formula & symmetry & method & largest single-axis instantaneous local moment from dynamical mean-field theory [Bohr magnetons] & maximum single-axis long-lived local moment of the paramagnetic phase from DMFT [Bohr magnetons] & Eg (DMFT, paramagnetic) [eV] & experimental value \\
\hline
TiNi₄GeO₈ & #216 & PBEsol+DMFT at 600 K, paramagnetic & 1.91 & 1.9 & 4.0 & - \\
Mn₃S₄ & #2 & PBEsol+DMFT at 600 K, paramagnetic & 4.66 & 4.6 & 0.2 & - \\
TcLaKO₄ & #12 & PBEsol+DMFT at 600 K, paramagnetic & 2.79 & 2.5 & 0.8 & - \\
Mn₂Cd₃O₅ & #12 & PBEsol+DMFT at 600 K, paramagnetic & 4.87 & 4.9 & 1.2 & - \\
ZrFe₃Sr₄O₁₂ & #127 & PBEsol+DMFT at 600 K, paramagnetic & 4.05 & 3.9 & 0.0 & - \\
Mn₃NiLi₂O₈ & #166 & PBEsol+DMFT at 600 K, paramagnetic & 3.15 & 3.0 & 2.1 & - \\
Ruddlesden-Popper Mn₂Sr₃O₇ & - & PBEsol+DMFT at 600 K, paramagnetic & 3.14 & 2.9 & 0.9 & - \\
Mn3WO6 & R-3 & PBEsol+DMFT at 600 K, paramagnetic & 4.85 & 4.8 & 2.9 & - \\
MgCoO2 & P21/m & PBEsol+DMFT at 600 K, paramagnetic & 2.90 & 2.9 & 4.0 & - \\
low-temperature chromium triiodide & - & PBEsol+DMFT at 600 K, paramagnetic & 3.48 & 3.3 & 1.4 & CrI3 (R-3): optical gap 1.51 eV (film, 2 layers, 10 K, transmission absorption spectroscopy) \\
Mn3V2O8 & Cmce & PBEsol+DMFT at 600 K, paramagnetic & 4.81 & 4.8 & 2.7 & - \\
NiNa₂IO₆ & #15 & PBEsol+DMFT at 600 K, paramagnetic & 1.35 & 1.0 & 0.3 & - \\
FeCs₃Br₅ & #140 & PBEsol+DMFT at 600 K, paramagnetic & 3.88 & 3.9 & 3.0 & - \\
CrRb₂O₃ & #60 & PBEsol+DMFT at 600 K, paramagnetic & 2.32 & 2.0 & 1.0 & - \\
tetragonal spinel magnesium manganite & - & PBEsol+DMFT at 600 K, paramagnetic & 3.98 & 3.9 & 2.3 & - \\
BaSr3Mn4O12 & P-6m2 & PBEsol+DMFT at 600 K, paramagnetic & 3.13 & 2.9 & 2.2 & - \\